DFT results

RuCo3Pt2Ni2 [P-4m2] (at 4 GPa) was studied in WC, where its magnetic moment equals 0.77 μB per atom.

Within BEEF-vdW, In1 Pd1 U1 [P-62m, No. 189] is found to have a magnetic moment of 0.85 μB per atom. In the lab, it shows a saturation moment per atom of 0.1 μB (ZrNiAl type, single crystal, square-up +-++- structure below 8.5 K, neutron diffraction).

Within optB86b-vdW, MoCo5 [Cmmm] is found to have a magnetic moment of 0.78 μB per atom.

Within LDA, Fe1 Nb5 [P4/mmm, No. 123] is found to have a magnetic moment of 0.07 μB per atom.

GdF3 [P63/m] was studied in WC, where its magnetic moment equals 1.75 μB per atom. When GdF3 (Pnma) is measured, the saturation moment per atom is 1.75 μB (powder, 2 K, VSM magnetometry).

Fe5 Pd3 Pt2 [P2/m, No. 10] was studied in optB86b-vdW, where its magnetic moment equals 1.59 μB per atom.

Co1 Ni5 [Cmmm, No. 65] was studied in rMS-RPBEl, where its magnetic moment equals 0.86 μB per atom.

Within HSE06, Br1 Cl5 Cs2 K1 Mo1 [I4mm, No. 107] is found to have a magnetic moment of 0.30 μB per atom.

Within TPSS, Na1 O3 Ru1 [R-3c, No. 167] (remark: not the ground state) is found to have a magnetic moment of 0.30 μB per atom.

Within PBEsol+U, gadolinium niobate [C2/c, No. 15] (under biaxial strain of +3% in the (001) plane) is found to have a magnetic moment of 1.17 μB per atom.

Fe1 Ir1 Mg1 Sn1 [F-43m, No. 216] was studied in r²SCAN, where its magnetic moment equals 0.59 μB per atom.

Within LDA, Cu2 Mn1 S3 Se1 Si1 [Cm, No. 8] is found to have a magnetic moment of 0.62 μB per atom.

Ca1 Co2 O3 [Cmmm, No. 65] was studied in r²SCAN, where its magnetic moment equals 0.60 μB per atom.

Within HSE06, GdCoGe3 [Cmmm] is found to have a magnetic moment of 1.60 μB per atom.

Within SCAN+rVV10, Fe1 Ni1 Pt6 [P4/mmm, No. 123] (under biaxial strain of -2% in the (001) plane) is found to have a magnetic moment of 0.71 μB per atom.

Within r²SCAN, Au1 Fe1 [P4/mmm, No. 123] is found to have a magnetic moment of 1.54 μB per atom.

DyCuPb [P42/mmc] was studied in HISS (remark: doubtful: the cells may be in different spin or electronic states, so their differences needn't come from the stated change), where its magnetic moment equals 1.75 μB per atom.

Within PBEsol+SOC, Ba1 Ni1 P2 V1 [I-4m2, No. 119] (under biaxial strain of -2% in the (001) plane) is found to have a magnetic moment of 0.19 μB per atom.

Within optB86b-vdW, Fe1 Ir4 La2 Si3 [P-4m2, No. 115] (remark: not the ground state) is found to have a magnetic moment of 0.21 μB per atom.

Within GGA-PBEsol, Mn3GeTe4 [I-42m] (on the lattice of Cu3GeTe4) is found to have a magnetic moment of 1.54 μB per atom.

Within r²SCAN, RuFe2ZnC [P4/mmm] (+3.6% uniaxial strain along [001]) is found to have a magnetic moment of 0.88 μB per atom.

α-Sr2VO4 was studied in PBEsol+SOC, where its magnetic moment equals 0.12 μB per atom.

Within LAK, Au5 Cr1 [C2/m, No. 12] is found to have a magnetic moment of 0.00 μB per atom.

Within BEEF-vdW, Cd2 Fe1 Hg1 Te4 [Pmm2, No. 25] (uniaxially strained by +1.5% along [010]) is found to have a magnetic moment of 0.00 μB per atom.

Within r²SCAN, Hf2 N5 Ru3 [I4/mmm, No. 139] is found to have a magnetic moment of 0.22 μB per atom.

Within HSE12, scheelite-type samarium arsenate (under biaxial strain of +1.6% in the (001) plane) is found to have a magnetic moment of 0.83 μB per atom.

Within GGA-PBEsol, La5TiSe4 [I4/m] is found to have a magnetic moment of 0.30 μB per atom.

Within HSE06, Fe3 Mn3 Pt2 [R-3m, No. 166] (remark: not the ground state) is found to have a magnetic moment of 2.93 μB per atom.

Ce1 Ru2 Sb2 [I4/mmm, No. 139] was studied in GGA-PBEsol, where its magnetic moment equals 0.15 μB per atom.

Al1 Bi2 Fe1 O6 [P4/mmm, No. 123] was studied in LDA, where its magnetic moment equals 0.18 μB per atom.

UCo5Si3 [P4/mmm] (+2.25% biaxial strain in the (001) plane) was studied in HISS, where its magnetic moment equals 0.99 μB per atom.

Within GGA-PBEsol, In1 Rh2 U2 [P4/mbm, No. 127] is found to have a magnetic moment of 0.54 μB per atom.